Simulation summary

Calculations on Ca₃Ga₃Rh (space group Cmcm, No. 63) with DFT (r2SCAN) yield a volume of 22.6 Å³/atom. With DFT (r2SCAN), we obtain for HfPd6Ge (space group P4/mmm) a volume of 15.3 Å³/atom. With DFT (r2SCAN), we obtain for OsSi7O16 (space group C2) a volume of 15.2 Å³/atom. With r2SCAN+rVV10, we obtain for SbSe (space group P-3m1, No. 164) a volume of 28.1 Å³/atom. Calculations on Lu3BC3 (space group Cmcm) with DFT (r2SCAN) yield a volume of 13.8 Å³/atom. Calculations on OSc₄Zr (space group C2/c, No. 15) with DFT (r2SCAN) yield a volume of 19.9 Å³/atom. With r2SCAN+rVV10, we obtain for RbTi3Te5 (space group P6/mmm) a volume of 29.1 Å³/atom. With r2SCAN+rVV10, we obtain for C₃O₂Y₈ (space group C2/m, No. 12) a volume of 19.6 Å³/atom. With HSE06+D3, we obtain for orthorhombic GeS2 (space group Fdd2) a volume of 24.5 Å³/atom. As measured, it has a volume of 24.82 Å³/atom (diffraction). Calculations on Ag₃O₁₂V₄ (space group P2/c, No. 13) with DFT (r2SCAN) yield a volume of 14.5 Å³/atom. Calculations on Ag₈Ga₇O₁₆Sb (space group P1, No. 1) with r2SCANh yield a volume of 13.7 Å³/atom. With r2SCAN+rVV10, we obtain for W2AlSi3 (space group P3112) a volume of 13.7 Å³/atom. With DFT (r2SCAN), we obtain for La4Bi2O9 (space group P1) a volume of 19.9 Å³/atom. With DFT (r2SCAN), we obtain for La₂Ni₂Si (space group Immm, No. 71) a volume of 20.0 Å³/atom. Calculations on CaTe₃Zn₂ (space group Cc, No. 9) with r2SCAN+rVV10 yield a volume of 32.5 Å³/atom. With DFT (r2SCAN), we obtain for La₃Mg₅ (space group Cmmm, No. 65) a volume of 29.7 Å³/atom. With DFT (r2SCAN), we obtain for W5Si3 (space group I4/mcm) a volume of 14.5 Å³/atom. Calculations on O₆Sc₃V (space group R-3, No. 148) with r2SCAN+rVV10 yield a volume of 11.4 Å³/atom. Calculations on platinum disulfide (space group P-3m1, No. 164) with vdW-DF-cx yield a volume of 17.6 Å³/atom. Experimentally, it has a volume of 18.26 Å³/atom (diffraction). With DFT (r2SCAN), we obtain for AuPb (space group P63/mmc) a volume of 25.6 Å³/atom. With DFT (r2SCAN), we obtain for B₃Hf₂ (space group Cmcm, No. 63) a volume of 11.1 Å³/atom. Calculations on Sr4PdO6 (space group R-3c) with DFT (r2SCAN) yield a volume of 14.8 Å³/atom. With DFT (r2SCAN), we obtain for copper germanium sulfide (space group Imm2, No. 44) a volume of 18.3 Å³/atom. Calculations on Ba2CaWO6 (space group I4/m) with DFT (r2SCAN) yield a volume of 14.8 Å³/atom. In the lab, Ba2CaWO6 (I4/m) shows a volume of 14.81 Å³/atom (diffraction). Calculations on HfSbTi (space group I4/mmm, No. 139) with DFT (r2SCAN) yield a volume of 20.1 Å³/atom. With r2SCAN+U, we obtain for La₃O₇W (space group P2₁/m, No. 11) a volume of 14.9 Å³/atom. Calculations on Ti3GeN (space group Pm-3m) with DFT (r2SCAN) yield a volume of 13.8 Å³/atom. Calculations on Hf₃N₂Zr (space group C2/m, No. 12) with DFT (PBEsol) yield a volume of 15.4 Å³/atom. Calculations on Bi₂In₅Te (space group Cm, No. 8) with r2SCAN+rVV10 yield a volume of 29.0 Å³/atom. With DFT (r2SCAN), we obtain for Ca3Al2O6 (space group I4/mmm) a volume of 11.5 Å³/atom. In the lab, Ca3Al2O6 (Pm-3m) shows a volume of 13.43 Å³/atom (diffraction). Calculations on Pd₇Sn₄ (space group P3₁21, No. 152) with DFT (r2SCAN) yield a volume of 17.4 Å³/atom. With r2SCAN+rVV10, we obtain for NbPdTi₂ (space group Fm-3m, No. 225) a volume of 15.8 Å³/atom.